At the r2SCAN+rVV10 level, LiInS [P4/nmm] shows a volume of 21 Å³ per atom. At the r2SCAN+rVV10 level, Ag2GaAlTe4 [I-4] shows a net magnetic moment of 0.0 μB per atom. According to r2SCAN+rVV10, MgZr2SnO6 [P6_3/mcm] has a volume of 15 Å³ per atom. According to r2SCAN+rVV10, PtV2Te3 [Cm] has a largest atomic moment of 2.49 μB, a magnetisation of 0.00 T, a size of the spin polarisation at Fermi level of 0.00 % and a lead of parallel spins over the best other order of -147 meV per magnetic atom. According to r2SCAN+rVV10, Y2PtSe5 [P-3] has a calculated least direct gap of 0.55 eV. At the r2SCANh level, high-temperature Na2Ti3Cl8 shows a volume of 24 Å³ per atom. Experimentally, it has a volume of 24.20 Å³/atom (diffraction). At the r2SCAN level, hexagonal diiron phosphide shows a self-consistent anisotropy field in r2SCAN of 3.5 T, a self-consistent bound on the energy product in r2SCAN of 247 kJ/m³ and a magnetisation μ0M in r2SCAN of 1.12 T. At the r2SCAN level, Y2ZnRuO6 [P2_1/c] shows a formation energy of -2.6 eV per atom. According to r2SCAN+U, Mn2FeOsO6 [R3] has a shear modulus of 72 GPa and a Young's modulus of 191 GPa. At the PET-MAD, harmonic, on a structure that the potential relaxed and DFT didn't level, Mo3As5 [C2/m] shows a lowest optical phonon at Γ (negative if imaginary) by a learned potential of 70 cm⁻¹, a highest phonon at Γ without the LO shift by a learned potential of 284 cm⁻¹, a lowest phonon among the waves that double the cell (negative if imaginary) by a learned potential of 41 cm⁻¹, a most imaginary phonon (negative, or 0 if there is none) by a learned potential of 0 cm⁻¹, a top of the phonon spectrum by a learned potential of 285 cm⁻¹ and a mean phonon frequency by a learned potential of 181 cm⁻¹. According to rev-vdW-DF2, SnTeSe [P2_1/m] has a calculated band gap of 0.0 eV. At the r2SCAN level, SrTiCu [I4/mmm] shows a volume of 27 Å³ per atom. At the r2SCAN+rVV10 level, barium carbide (BaC2) [P4_2/mnm] shows a density of 3.66 g/cm³, an energy above competing phases of 130 meV/atom and a cohesive energy of 5.90 eV/atom. Experimentally, BaC2 (I4/mmm) has a density of 3.9 g/cm³ (X-ray density). At the r2SCAN+rVV10 level, the (210) surface plane of pyrite copper disulfide shows a surface energy of 0.6 J/m². At the r2SCAN+rVV10 level, PdZrF8 [P2_1/c] shows a calculated band gap of 1.1 eV. According to r2SCAN, Gd16O21 [R3] (remark: the magnetic order is undecided) has a net magnetic moment of 0.8 μB per atom. According to r2SCAN, by a search for non-collinear orders, IrTeO6 [R-3] has a net moment with spins free to turn of 0.00 μB per formula unit. At the r2SCAN level, Y2FeC [C2/m] shows a bulk modulus of 67 GPa. At the r2SCAN level, RhVO4 [I41md] shows a net magnetic moment of 0.0 μB per atom. At the HSE06 level, MgZn3S4 [C2] shows a calculated least direct gap of 3.02 eV. Measurements on Zn0.75Mg0.25S (alloy, P63mc) find a band gap of 3.95 eV (film, 300 K, optical transmission). At the r2SCAN+rVV10 level, CuMgMnPtSe4 [P-3m1] shows a density of 7.06 g/cm³, an energy above competing phases of 46 meV/atom, a cohesive energy of 4.02 eV/atom and a states at Fermi level of 0.15 per eV per atom. According to r2SCAN+rVV10, the (010) surface plane of Mg4Si2O7(OH)2·H2O [Imm2] has a surface energy of 1.1 J/m². At the PBEsol level, Pd3TiS4 [Pm-3n] shows a volume of 17 Å³ per atom. At the r2SCAN level, SrInAlO4 [Pnma] shows a formation energy of -2.7 eV per atom.